r2SCAN run on Ga5BP6 (Pmm2), lattice fixed to that of Ga5BAs6 finished: theoretical minimum vertical band gap = 1.340 eV
r2SCAN+rVV10 run on GaAsSiS (P3m1) finished: theoretical minimum vertical band gap = 1.720 eV
HSE06 run on YTeI (P4/nmm) finished: theoretical minimum vertical band gap = 1.792 eV
HISS run on β-Mo2ZrO8, -2% [100] uniaxial strain finished: theoretical minimum vertical band gap = 5.143 eV
HSE12 run on InHgCsI6 (P312) finished: theoretical minimum vertical band gap = 2.869 eV
DD-r2SCANH run on AlSc2N3 (C2/m), applied [010]–[100] shear of +1.5% finished: theoretical minimum vertical band gap = 2.553 eV
HSEsol run on TeO3 (R-3c), at 2 GPa finished: theoretical minimum vertical band gap = 3.002 eV
HSE06+D3(BJ) run on BSe (P-3m1), lattice fixed to that of BS finished: theoretical minimum vertical band gap = 4.336 eV
HSE06 run on Zn4SSe2Te (Amm2) finished: theoretical minimum vertical band gap = 1.672 eV
BEEF-vdW run on SbF3 (Ama2) finished: theoretical minimum vertical band gap = 4.922 eV
HSE06+D3(BJ) run on CS2 (R-3c) finished: theoretical minimum vertical band gap = 3.919 eV
DD-RSH-CAM run on AlB3N4 (P-43m), at 8 GPa finished: theoretical minimum vertical band gap = 5.852 eV
TASK run on Al3Ga2P3As2 (R3m), ε_biax = +0.5% in the (0001) plane finished: theoretical minimum vertical band gap = 2.326 eV
PBEsol run on wurtzite ZnTe, +1.5% biaxial (10-10) strain at constant perpendicular cell length finished: theoretical minimum vertical band gap = 1.071 eV [observed: ZnTe (P63mc): band gap = 2.3 eV (nanostructure, micro-photoluminescence of single nanowires at room temperature)]
HSE12s run on Si2GeSn (Cm) finished: theoretical minimum vertical band gap = 0.510 eV
r2SCAN0 run on Ag2RbKO4 (Amm2), at 2.5 GPa finished: theoretical minimum vertical band gap = 3.943 eV